{"compound": "TaWS2Se2", "space_group": "P-6m2", "system": "substitutional Bi impurity at the Ta site, 1-in-4 replacement", "method": "rev-vdW-DF2", "density of states N(E) averaged over approximately EF ± 0.4 eV [states/eV per atom]": 0.316}
{"compound": "PtNi4", "space_group": "C2/m", "method": "DFT-PBE", "density of states N(E) averaged over approximately EF ± 0.4 eV [states/eV per atom]": 1.506, "spin polarization ratio near the Fermi energy [%]": -66.08, "highest spin moment of any atom [μB]": 0.753}
{"compound": "W2As2IBr", "space_group": "Pm", "method": "DFT-r2SCAN", "density of states N(E) averaged over approximately EF ± 0.4 eV [states/eV per atom]": 0.449}
{"compound": "hcp cobalt", "method": "DFT-PBEsol", "density of states N(E) averaged over approximately EF ± 0.4 eV [states/eV per atom]": 0.980, "spin polarization ratio near the Fermi energy [%]": -54.83, "highest spin moment of any atom [μB]": 1.600, "experiment": "ordered moment 1.71 μB (powder, for Co)"}
{"compound": "Ge11Si4C", "space_group": "Pm", "system": "neutral missing Si atom (site 1 of 4), supercell of 32 atoms", "method": "DFT-PBE", "density of states N(E) averaged over approximately EF ± 0.4 eV [states/eV per atom]": 0.186}
{"compound": "TiNbAlC", "space_group": "P-6m2", "method": "DFT-r2SCAN", "density of states N(E) averaged over approximately EF ± 0.4 eV [states/eV per atom]": 0.326}
{"compound": "Hf2TaNbC4", "space_group": "C2/m", "system": "neutral missing Hf atom (site 1 of 3), supercell of 32 atoms", "method": "DFT-r2SCAN", "density of states N(E) averaged over approximately EF ± 0.4 eV [states/eV per atom]": 0.212}
{"compound": "Al3Ir", "space_group": "P6_3/mmc", "method": "DFT-PBE", "density of states N(E) averaged over approximately EF ± 0.4 eV [states/eV per atom]": 0.298}